Simulation summary

hexagonal close-packed Os | PBEsol | bulk modulus B<sub>0</sub>: 444 GPa; vs measured: bulk modulus = 399 GPa (powder, room-temperature compression)
cubic La<sub>3</sub>PbTe<sub>4</sub> (space group Pm-3m) | PBEsol | bulk modulus B<sub>0</sub>: 56 GPa
trigonal ZrSiC<sub>2</sub> (space group P3m1) | PBEsol | bulk modulus B<sub>0</sub>: 165 GPa
KBi2 (space group Fd-3m) | PET-OMAD-S (machine-learned potential) | bulk modulus B<sub>0</sub>: 30 GPa
D022 TiAl<sub>3</sub>, at a pressure of 1.5 GPa | PET-OMAD-S (machine-learned potential) | bulk modulus B<sub>0</sub>: 107 GPa; vs measured: TiAl3 (I4/mmm) at ambient pressure: bulk modulus = 97 GPa (ultrasonic pulse echo)
tetragonal ordered Sc<sub>0.5</sub>Al<sub>0.5</sub>N (space group P-4m2) | PET-OMAD-S (machine-learned potential) | bulk modulus B<sub>0</sub>: 167 GPa
cubic Mg<sub>4</sub>Ag<sub>4</sub>Bi<sub>3</sub>Sb (space group P-43m) | PET-OMAD-S (machine-learned potential) | bulk modulus B<sub>0</sub>: 56 GPa
orthorhombic ordered Ga<sub>0.5</sub>Al<sub>0.5</sub>Sb (space group C222) | SevenNet-l3i5 (machine-learned potential) (remark: doubtful: the cell is unstable against strain in DFT) | bulk modulus B<sub>0</sub>: 52 GPa
hexagonal La<sub>2</sub>O<sub>3</sub>, at a pressure of 6 GPa | PBEsol | bulk modulus B<sub>0</sub>: 147 GPa; vs measured: La2O3 (P-3m1): bulk modulus = 113 GPa (powder, high-pressure equation of state)
AlB2-type TaB<sub>2</sub> | PBEsol | bulk modulus B<sub>0</sub>: 320 GPa; vs measured: bulk modulus = 336.3 GPa (AlB2-type hexagonal, powder, equation of state from high-pressure X-ray diffraction)
NiCuAl3 (space group P3m1) | SevenNet-0 (machine-learned potential) | bulk modulus B<sub>0</sub>: 127 GPa
PtS (space group P42/mmc), -0.5% uniaxial strain along [001] | PBEsol | bulk modulus B<sub>0</sub>: 152 GPa
monoclinic Cu<sub>3</sub>AlGa<sub>2</sub>O<sub>6</sub> (space group C2/m) | PBEsol | bulk modulus B<sub>0</sub>: 172 GPa
ZrAu2 (space group I4/mmm) | PBEsol | bulk modulus B<sub>0</sub>: 168 GPa
TaNbMoP3 (space group P-6) | PET-OMAD-S (machine-learned potential) | bulk modulus B<sub>0</sub>: 196 GPa
rhombohedral InBPSb (space group R3m), ε<sub>biax</sub> = +1.5% in the (0001) plane | PBEsol | bulk modulus B<sub>0</sub>: 70 GPa
trigonal BeZnSeTe (space group P3m1), ε<sub>biax</sub> = -1.5% in the (0001) plane | PBEsol | bulk modulus B<sub>0</sub>: 69 GPa
Ba3Li (space group Fm-3m) | PBEsol | bulk modulus B<sub>0</sub>: 6 GPa
AlB2-type YB<sub>2</sub> (space group P6/mmm) | PBEsol | bulk modulus B<sub>0</sub>: 173 GPa
hexagonal Mg<sub>3</sub>ScB<sub>8</sub> (space group P6/mmm) | PBEsol | bulk modulus B<sub>0</sub>: 165 GPa
tetragonal TiHfCP (space group P4/mmm) | r²SCAN | bulk modulus B<sub>0</sub>: 176 GPa
cubic Li<sub>3</sub>Sb | PET-OMAD-S (machine-learned potential) | bulk modulus B<sub>0</sub>: 33 GPa
Na (space group Im-3m) | LDA | bulk modulus B<sub>0</sub>: 9 GPa; vs measured: bulk modulus = 6.8 GPa (experimental value quoted from Kittel's table)
tetragonal ordered In<sub>0.5</sub>Ga<sub>0.25</sub>Al<sub>0.25</sub>Sb (space group P-42m) | LDA | bulk modulus B<sub>0</sub>: 51 GPa
orthorhombic NbMo (space group Cmme) | PET-MAD-S 1.6 (machine-learned potential) | bulk modulus B<sub>0</sub>: 147 GPa
Al | PBEsol | bulk modulus B<sub>0</sub>: 82 GPa; vs measured: bulk modulus = 70 GPa
orthorhombic SrAl<sub>4</sub> (space group Fmmm) | PET-OMAD-S (machine-learned potential) | bulk modulus B<sub>0</sub>: 52 GPa
antifluorite Li<sub>2</sub>S | PBEsol | bulk modulus B<sub>0</sub>: 42 GPa; vs measured: bulk modulus = 52 GPa
rhombohedral K<sub>4</sub>ZnAs<sub>2</sub> (space group R-3m) | PBEsol | bulk modulus B<sub>0</sub>: 16 GPa
rhombohedral Nb<sub>3</sub>W<sub>3</sub>Al<sub>2</sub> (space group R32) | r²SCAN | bulk modulus B<sub>0</sub>: 211 GPa
rhombohedral CaCN<sub>2</sub> (space group R-3m) | PBEsol | bulk modulus B<sub>0</sub>: 75 GPa
AlB2-type LuB<sub>2</sub> | LDA | bulk modulus B<sub>0</sub>: 200 GPa